niobium subcarbide (#164), +0.8% (10-10) biaxial strain by r²SCAN (remark: without LO-TO splitting) → highest phonon wavenumber at q = 0 (without LO–TO splitting) 618 1/cm
SrAgBi (#109), at p = 4 GPa by r²SCAN (remark: without LO-TO splitting) → highest phonon wavenumber at q = 0 (without LO–TO splitting) 172 1/cm
ScAgTe2 (#113) by r²SCAN (remark: without LO-TO splitting) → highest phonon wavenumber at q = 0 (without LO–TO splitting) 197 1/cm
BaAl2PtAu (I4mm) by HSE (remark: without LO-TO splitting) → highest phonon wavenumber at q = 0 (without LO–TO splitting) 288 1/cm
CaAl2SnO6 (R3) by r2SCAN+D3(BJ) (remark: without LO-TO splitting) → highest phonon wavenumber at q = 0 (without LO–TO splitting) 754 1/cm
tetragonal palladium monoxide (#131) by r²SCAN (remark: without LO-TO splitting) → highest phonon wavenumber at q = 0 (without LO–TO splitting) 606 1/cm; vs lab value: highest zone-centre phonon = 651 cm⁻¹ (B1g, highest of Raman-active modes only, Raman scattering)
Ti3Co2Cu (#123) by EAM (force field) (remark: without LO-TO splitting) → highest phonon wavenumber at q = 0 (without LO–TO splitting) 269 1/cm
Au5Sn (#5) by r²SCAN (remark: without LO-TO splitting) → highest phonon wavenumber at q = 0 (without LO–TO splitting) 136 1/cm
KB3S5 (#1), -2.4% uniaxial deformation along [010] by HSE (remark: without LO-TO splitting) → highest phonon wavenumber at q = 0 (without LO–TO splitting) 996 1/cm
Au2Al2Se3Te (#5) by GGA-PBEsol (remark: without LO-TO splitting) → highest phonon wavenumber at q = 0 (without LO–TO splitting) 358 1/cm
AgHgInS3 (#8) by GGA-PBEsol (remark: without LO-TO splitting) → highest phonon wavenumber at q = 0 (without LO–TO splitting) 320 1/cm
zinc-blende cadmium(II) sulfide (#216) by GGA-PBEsol (remark: without LO-TO splitting) → highest phonon wavenumber at q = 0 (without LO–TO splitting) 235 1/cm; vs lab value: CdS (F-43m): highest zone-centre phonon = 246 cm⁻¹ (film, 4.1 nm, 100 K, in situ resonant Raman)
Ti2CuGe (P4/mmm) by HSEsol (remark: without LO-TO splitting) → highest phonon wavenumber at q = 0 (without LO–TO splitting) 346 1/cm
CuAl5 (#12) by EAM (force field) (remark: without LO-TO splitting) → highest phonon wavenumber at q = 0 (without LO–TO splitting) 311 1/cm
Au3Cu5 (#65), at p = 3 GPa by EAM (force field) (remark: without LO-TO splitting) → highest phonon wavenumber at q = 0 (without LO–TO splitting) 221 1/cm
Ru2CuAl (#139), cell parameters taken from Pt2CuAl by GGA-PBEsol (remark: without LO-TO splitting) → highest phonon wavenumber at q = 0 (without LO–TO splitting) 305 1/cm
Ni4CdSb (#12) by MACE-MPA-0 (machine-learned potential) (remark: without LO-TO splitting) → highest phonon wavenumber at q = 0 (without LO–TO splitting) 193 1/cm
10H-zinc(II) sulfide (#186) by r2SCAN+D3(BJ)-ATM (remark: without LO-TO splitting) → highest phonon wavenumber at q = 0 (without LO–TO splitting) 346 1/cm; vs lab value: ZnS (F-43m): highest zone-centre phonon = 278 cm⁻¹ (at 16 K, by Raman scattering)
Mn2FeSn (#216) by PET-OMat-S (machine-learned potential) (remark: without LO-TO splitting) → highest phonon wavenumber at q = 0 (without LO–TO splitting) 251 1/cm
V4ZnGeC2 (#187) by GGA-PBEsol (remark: without LO-TO splitting) → highest phonon wavenumber at q = 0 (without LO–TO splitting) 726 1/cm
AgIn3As2S2 (#115) by r²SCAN (remark: without LO-TO splitting) → highest phonon wavenumber at q = 0 (without LO–TO splitting) 288 1/cm
Mg2CdZn2S5 (#119), +3% (001) biaxial strain by GGA-PBEsol (remark: without LO-TO splitting) → highest phonon wavenumber at q = 0 (without LO–TO splitting) 386 1/cm
Sc2InN3 (#12) by GGA-PBEsol (remark: without LO-TO splitting) → highest phonon wavenumber at q = 0 (without LO–TO splitting) 604 1/cm
Cs2AgRhH6 (#164) by PET-OMAD-S (machine-learned potential) (remark: without LO-TO splitting) → highest phonon wavenumber at q = 0 (without LO–TO splitting) 1830 1/cm
TiFeO3 (Amm2) by r²SCAN (remark: doubtful: the run may have ended in a false, metastable or unconverged electronic or spin state; without LO-TO splitting) → highest phonon wavenumber at q = 0 (without LO–TO splitting) 623 1/cm; vs lab value: TiFeO3 (ilmenite, R-3): highest zone-centre phonon = 681.7 cm⁻¹ (300 K, Raman spectroscopy)
Ta3InC (#63) by GGA-PBEsol (remark: without LO-TO splitting) → highest phonon wavenumber at q = 0 (without LO–TO splitting) 723 1/cm
Lu2ZrN2 (#166) by r2SCAN+D3(BJ) (remark: without LO-TO splitting) → highest phonon wavenumber at q = 0 (without LO–TO splitting) 488 1/cm
BaAg2Br8 (#97), -1% uniaxial deformation along [110] by PET-MAD-S 1.6 (machine-learned potential) (remark: doubtful: it relaxed to a cell whose proportions differ from the given one's by over 8%; without LO-TO splitting) → highest phonon wavenumber at q = 0 (without LO–TO splitting) 247 1/cm
Al5N2P2As (#160), -2% uniaxial deformation along [1-100] by PET-OMat-S (machine-learned potential) (remark: without LO-TO splitting) → highest phonon wavenumber at q = 0 (without LO–TO splitting) 690 1/cm
ordered SnSe1.25Te0.75 (#156) by r2SCAN+rVV10 (remark: without LO-TO splitting) → highest phonon wavenumber at q = 0 (without LO–TO splitting) 197 1/cm
Mg2CdNi3Zn2 (Immm), on the lattice of Mg2CdPd3Zn2 by r²SCAN (remark: without LO-TO splitting) → highest phonon wavenumber at q = 0 (without LO–TO splitting) 258 1/cm
WCu4Al3 (#123) by GGA-PBEsol (remark: without LO-TO splitting) → highest phonon wavenumber at q = 0 (without LO–TO splitting) 293 1/cm